Computed values

Within GGA-PBE, a (110) film of VCoSi (about 12 Å thick (on the ordered crystal's own axes)) is found to have a lattice parameter along the a axis of 3.830 Å, a lattice parameter b of 5.417 Å, a ⟨d_NN⟩ of 2.294 Å and a vertical distance between the top and bottom atoms of 9.498 Å.

Zn substituting for Si (next to 1 Nb, 5 Pt and 2 Si) in NbPt2Si3 in Pmc21 (1 in 12) was studied in GGA-PBEsol, where its lattice parameter along the a axis equals 3.544 Å, its lattice parameter b equals 9.351 Å, its cell length c equals 5.491 Å, its average distance from the dopant site to its 8 nearest neighbors equals 2.658 Å and its relative change in volume per atom equals 0.565 %.

Within GGA-PBE, C3Nb2Zr in P-3m1 is found to have a lattice parameter along the a axis of 3.223 Å and a cell length c of 7.883 Å.

N_C in CSi in I-4m2 (under +1% of biaxial strain in the (001) plane, 1 in 27) was studied in GGA-PBEsol, where its lattice parameter along the a axis equals 3.113 Å, its cell length c equals 4.311 Å, its average distance from the dopant site to its 4 nearest neighbors equals 1.922 Å and its relative change in volume per atom equals -0.382 %.

Within GGA-PBEsol, LiPt6Cd in P4/mmm is found to have a lattice parameter along the a axis of 3.904 Å and a cell length c of 7.813 Å.

A 2D sheet of SbScSeTe2 was studied in GGA-PBEsol, where its lattice parameter along the a axis equals 4.067 Å, its ⟨d_NN⟩ equals 2.872 Å, its vertical distance between the top and bottom atoms equals 6.836 Å and its average distance from Se to its 6 nearest neighbors equals 2.935 Å.

Within GGA-PBEsol, B2Mg3O6 in Pnnm is found to have a lattice parameter along the a axis of 4.507 Å, a lattice parameter b of 5.391 Å and a cell length c of 8.437 Å. Measurements on it find a = 4.497, b = 5.398, c = 8.416 Å (diffraction, on the paper's own axes).

Within DFT-LDA, Zr2NbMoN4 in Pmm2 is found to have a lattice parameter along the a axis of 3.003 Å, a lattice parameter b of 5.463 Å and a cell length c of 5.212 Å.

HgSeSnTe in Pm (under -1.6% of biaxial strain in the (100) plane ({100} on the underlying tetragonal axes)) was studied in rVV10, where its lattice parameter along the a axis equals 4.419 Å, its lattice parameter b equals 4.261 Å and its cell length c equals 12.33 Å.

Within GGA-PBE, Zn4S3Se in P3m1 is found to have a lattice parameter along the a axis of 3.896 Å and a cell length c of 25.49 Å.

Al2Cd in I4/mmm was studied in GGA-PBE, where its lattice parameter along the a axis equals 3.034 Å and its cell length c equals 12.30 Å.

Within GGA-PBE, N2TiZr in P-6m2 is found to have a lattice parameter along the a axis of 3.075 Å, a cell length c of 5.311 Å, a ρ of 6.380 g/cc, a ⟨d_NN⟩ of 2.198 Å and a min. internuclear distance of 2.178 Å.